Computed values

AuAlO2 (P4/mmm, no. 123) was studied in PBE+D3(BJ), where its average Fermi velocity equals 2.192 10⁵ m/s.
In experiments on Sn (beta-Sn, body-centred tetragonal, I41/amd), the highest zone-centre phonon is 125.1 cm⁻¹ (300 K, Raman scattering). Sn (P63/mmc, no. 194) was studied in GFN1-xTB (tight binding) (remark: without LO-TO splitting), where its ω_max(Γ) equals 221 cm⁻¹.
Y3Sc2In3N8 (Cm, no. 8) was studied in r²SCAN, where its volume per atom equals 13.1 A^3/atom.
Within LDA, TaAg3 (Pm-3m, no. 221) (+3% uniaxial strain along [111]) is found to have a N(E) within ~0.2 eV of E_F of 1.918 states/eV per atom.